tetragonal barium metatitanate by PET-MAD-S 1.6 (machine-learned potential) => volume 12.9 Å³ per atom; vs experiment: volume = 12.86 Å³/atom (diffraction)
hcp cobalt metal by MEAM (force field) => volume 11.1 Å³ per atom; vs experiment: volume = 11.07 Å³/atom (diffraction)
Cd$_4$S$_3$Se in Cm, under 6 GPa by PET-OMAD-S (machine-learned potential) => volume 23.5 Å³ per atom
InSc$_3$N$_4$ in Fmmm by SevenNet-l3i5 (machine-learned potential) => volume 11.9 Å³ per atom
Zr$_6$CN$_5$ in P2/m, under uniaxial strain of +1.2% in the [100] direction by r²SCAN => volume 12.3 Å³ per atom
PtWS$_4$ in P$\bar{6}$m2, -2% (0001) biaxial strain by PBE+D3(BJ) => volume 17.6 Å³ per atom
selenium(IV) fluoride (SeF$_4$) in P2$_1$2$_1$2$_1$ by PET-OMAD-S+D3(BJ) (machine-learned potential) => volume 15.9 Å³ per atom
Ga$_4$SeS$_3$ in P3m1 by PBE+D3(BJ) => volume 22.2 Å³ per atom
TaPb$_2$LaO$_6$ in C2/m, -1.2% (001) biaxial strain by MACE-MPA-0 (machine-learned potential) => volume 15.7 Å³ per atom
GaInTe$_2$ in P$\bar{6}$m2 by LDA => volume 31.0 Å³ per atom
Ta2Se5 in Cmmm, at 1 GPa by GGA-PBE => volume 28.3 Å³ per atom
alpha-trizinc diphosphide, +2% (001) biaxial strain by PET-OMat-S+D3(BJ) (machine-learned potential) => volume 18.3 Å³ per atom; vs experiment: unstrained Zn3P2 (P42/nmc): volume = 18.59 Å³/atom (diffraction)